DFT results

PbCdTe₂ (R3̄m) was studied in RPBE (remark: doubtful: it includes the strain energy of another functional's geometry), where its heat of formation equals -0.4 eV/atom.
Within r2SCAN, K replacing Ba (K_Ba) in BaFe₂PAs (I4mm) (1 in every 5 substituted) is found to have a substitutional energy of 1.4 eV.
Within LDA, a sheet of PtSTe (P3m1) (1-layer) (remark: doubtful) is found to have an ionization potential (IP) of 5.0 eV.
Within PBE+D3(BJ), lanthanum diiodide (I4/mmm) is found to have a computed band-gap energy of 0.0 eV. As measured, LaI2 (I4/mmm) has a band gap of 0 eV (metallic, no gap).
Neutral S on the Se site (S_Se) in CuGaSSe (Cc) (+0.75% biaxial strain in the (001) plane ({001} in the parent tetragonal cell), 32-atom supercell, referenced to the pure elements) was studied in PBE, where its energy of formation equals -0.2 eV.
Mn replacing Zn (Mn_Zn) in CdZnSSe (Pmm2) (in-plane biaxial strain of +0.75%, (100)-oriented ({100} in the tetragonal setting), 1 of 8 sites doped) was studied in HSE06, where its computed widest gap in the density of states around EF equals 1.927 eV, its computed energy separation between the highest filled and lowest empty states equals 1.927 eV, its total magnetization of the cell equals 5 Bohr magnetons and its largest on-site spin moment equals 4.259 Bohr magnetons. Experiment gives Cd0.5Zn0.5S0.5Se0.5 (wurtzite, P63mc) a band gap of 2.43 eV (film, 300 K, optical transmission).
A (112̄0)-oriented surface of CaGaGeH (P3m1) (10.4 Å thick film) was studied in PBE0@PBE, where its computed smallest direct gap equals 1.773 eV.
A sheet of vanadium(IV) sulfide (P3̄m1) (3 ML) was studied in LDA (VWN), where its D(E) averaged from about 0.2 eV below to about 0.2 eV above EF equals 0.675 states/eV per atom.
A (112̄0)-oriented surface of δ-tungsten mononitride (P6̄m2) (11.5 Å thick film) was studied in r2SCAN, where its D(E) averaged from about 0.2 eV below to about 0.2 eV above EF equals 0.451 states/eV per atom.
RbLi4La (P6/mmm) was studied in PBEsol, where its computed band-gap energy equals 0.0 eV.
Within PBE+D3(BJ), a sheet of MoPBr (P6₃mc) (1-layer) (remark: doubtful) is found to have a CBM depth below vacuum of 3.1 eV.
Within MACE-MPA-0 (machine-learned potential), a (001)-oriented surface of W₂MoSi₆ (C2/m) (8.9 Å thick film) is found to have a surface energy per unit area of 2.6 J/m2.
Within MACE-MPA-0+D3(BJ) (machine-learned potential), a (112̄0)-oriented surface of CsRbClI (R3m) (10.2 Å thick film) is found to have a surface energy per unit area of 0.3 J/m2.
zinc-blende GaBi (F-43m) was studied in PBEsol, where its D(E) averaged from about 0.2 eV below to about 0.2 eV above EF equals 0.108 states/eV per atom.
Ta replacing Zr (Ta_Zr) in cubic Laves phase ZrV₂ (1 in every 8 substituted) was studied in r2SCAN, where its substitutional energy equals -0.5 eV.
Within PBEsol, neutral In on the Ga site (In_Ga) (site 2 of 2) in In₃Ga₂AlN₆ (Cm) (36-atom simulation cell) is found to have a computed widest gap in the density of states around EF of 0.660 eV and a computed energy separation between the highest filled and lowest empty states of 0.660 eV.